DFT results

MACE-MPA-0 (machine-learned potential) predicts that HfVP2 [Imm2] has a formation enthalpy of -0.92 eV per atom.
HSE predicts that sodium aluminate [No. 227] has a calculated direct gap Eg,dir of 2.869 eV.
GGA-PBE predicts that Ta2AsP [No. 44] (+3% [010] uniaxial strain) has a strain energy of 9.229 meV per atom and an axial stress under uniaxial loading (tensile positive) of 6.013 GPa.
GGA-PBEsol gives Pt3Hg [No. 221] ((111) biaxial strain, ε = +1.6%) a lowest optical phonon frequency at Γ (imaginary shown as negative) of 92.88 cm-1.
MACE-MPA-0 (machine-learned potential) predicts that CaIn2Si2O8 [No. 165] has a formation enthalpy of -2.52 eV per atom.
GGA-PBEsol predicts that K2PdO2 [No. 71] has a bulk modulus B of 57 GPa.
In the lab, CuAlO2 (R-3m) at ambient pressure shows a volume of 10.04 Å³/atom (diffraction). GGA-PBEsol predicts that CuAlO2 [R3m] (at 1.5 GPa) has a V/N of 10.9 A^3/atom.
GGA-PBEsol gives GaAlN2 [No. 160] (+4.5% shear, axes [11-20] and [1-100]) a lowest optical phonon frequency at Γ (imaginary shown as negative) of 173.4 cm-1.
GGA-PBEsol gives Ag3Zn3CdSn [No. 25] ((100) biaxial strain, ε = +0.8%) (remark: doubtful: the k-mesh, or the interpolation on it, may be too coarse) a density of states N(E) averaged over approximately EF ± 0.2 eV of 0.292 states/eV per atom.
BLYP gives MnFeNi6 [No. 123] a total magnetic moment per atom of 1.25 μB per atom.
GGA-PBEsol predicts that FePdNi [Imm2] has a mass density of 9.992 g/cm³, a ⟨dNN⟩ of 2.526 angstrom, a unit-cell edge length a of 2.634 angstrom, a cell parameter along the b axis of 3.493 angstrom, a c-axis length of 7.983 angstrom and a mean Pd-site bond distance (CN = 12) of 2.602 angstrom.
HSE06@PBE predicts that an isolated sheet of In2SeS (strained +3% along both in-plane axes) has a calculated direct gap Eg,dir of 2.069 eV.
Experiment gives Fe2P (barringerite, hexagonal, P-62m) a density of 6.91 g/cm³. GGA-PBE predicts that diiron phosphide [No. 129] has a mass density of 7.001 g/cm³, a ⟨dNN⟩ of 2.203 angstrom, a unit-cell edge length a of 3.451 angstrom, a c-axis length of 5.684 angstrom and a mean P-site bond distance (CN = 9) of 2.361 angstrom.
SCAN gives RuIr [No. 187] ((10-10) biaxial strain, ε = +0.5%) a density of states N(E) averaged over approximately EF ± 0.2 eV of 0.808 states/eV per atom and an average band velocity magnitude at EF of 5.924 10⁵ m/s.
GGA-PBEsol gives chalcopyrite zinc tin phosphide ((100) biaxial strain, ε = +2.4%) a directionally averaged hole effective mass (harmonic mean) of 0.113 m0, a strain energy of 8.059 meV per atom and a ⟨σ∥⟩ (tension positive) of 2.402 GPa.
GGA-PBEsol predicts that Sr3AsCl3 [No. 221] (constrained to the Sr3PCl3 lattice) has a lowest optical phonon frequency at Γ (imaginary shown as negative) of 58.22 cm-1, an average high-frequency dielectric constant of 4.657, a directionally averaged long-wavelength refractive index of 2.158 and an optical anisotropy Δn (ne − no) of 0.000.
GGA-PBEsol predicts that Mo2Re2ZnAl [Cm] (+3.6% biaxial strain in the (100) plane) has a density of states N(E) averaged over approximately EF ± 0.2 eV of 0.625 states/eV per atom, a strain energy of 36.81 meV per atom and a ⟨σ∥⟩ (tension positive) of 11.02 GPa.
GGA-PBE predicts that CaGaGeH [P3m1] (+2% biaxial strain in the (0001) plane, other dimensions held) has a directionally averaged hole effective mass (harmonic mean) of 0.117 m0, a strain energy of 6.964 meV per atom and a ⟨σ∥⟩ (tension positive) of 3.068 GPa.
optB88-vdW predicts that PbSiP2 [P3m1] (at 2 GPa) has a V/N of 25.4 A^3/atom.
PET-OMAD-S (machine-learned potential) gives Ta3AlC2 MAX phase ((0001) in-plane biaxial strain of +2%, no out-of-plane cell relaxation) a strain energy of 14.17 meV per atom and a ⟨σ∥⟩ (tension positive) of 8.242 GPa.
PET-OMat-S (machine-learned potential) predicts that silver antimony sulfide [No. 47] has a lowest optical phonon frequency at Γ (imaginary shown as negative) of 28.16 cm-1.
r²SCAN predicts that Sn4GeSi3 [No. 25] ((010) biaxial strain, ε = +1.2%) has a unit-cell edge length a of 4.293 angstrom, a cell parameter along the b axis of 4.254 angstrom, a c-axis length of 12.25 angstrom, a mass density of 4.690 g/cm³, a ⟨dNN⟩ of 2.586 angstrom and a shortest Sn–neighbor distance in the first coordination shell of 2.609 angstrom.
r²SCAN gives MgHg2PbO4 [No. 47] (at 3 gigapascals) (remark: doubtful) a density of states N(E) averaged over approximately EF ± 0.2 eV of 0.081 states/eV per atom.
GGA-PBE gives Hg2SSe [No. 8] a V/N of 28.9 A^3/atom.
r²SCAN predicts that PtAg5 [P-3m1] (remark: doubtful: it includes the strain energy of another functional's geometry) has a formation enthalpy of -0.01 eV per atom.
GGA-PBEsol gives LuCdSn [No. 216] a Debye temperature from elastic constants of 114.9 K.
GGA-PBEsol predicts that CdZn3S4 [No. 156] (-1.2% [1-100] uniaxial strain) has an average strain perpendicular to the loading direction of 0.371 %.
r²SCAN gives spinel Sc2MnS4 (+1.6% [001] uniaxial strain) a total magnetic moment per atom of 0.71 μB per atom.
GGA-PBEsol gives Nb2TiHfO8 [No. 47] a density of states N(E) averaged over approximately EF ± 0.4 eV of 0.428 states/eV per atom, a spin polarization ratio near the Fermi energy of 12.14 % and a highest spin magnetic moment among all atomic sites of 0.209 Bohr magnetons.
GGA-PBEsol gives InB6P2Sb5 [No. 160] a calculated electronic band gap of 0.00 eV.
LDA gives FeTaSe2Te2 [No. 187] a density of states N(E) averaged over approximately EF ± 0.2 eV of 0.677 states/eV per atom, a spin polarization ratio near the Fermi energy of -8.83 % and a highest spin magnetic moment among all atomic sites of 1.801 Bohr magnetons.
PBE+U gives K3CuFeO4 [No. 63] a highest spin magnetic moment among all atomic sites of 2.990 Bohr magnetons.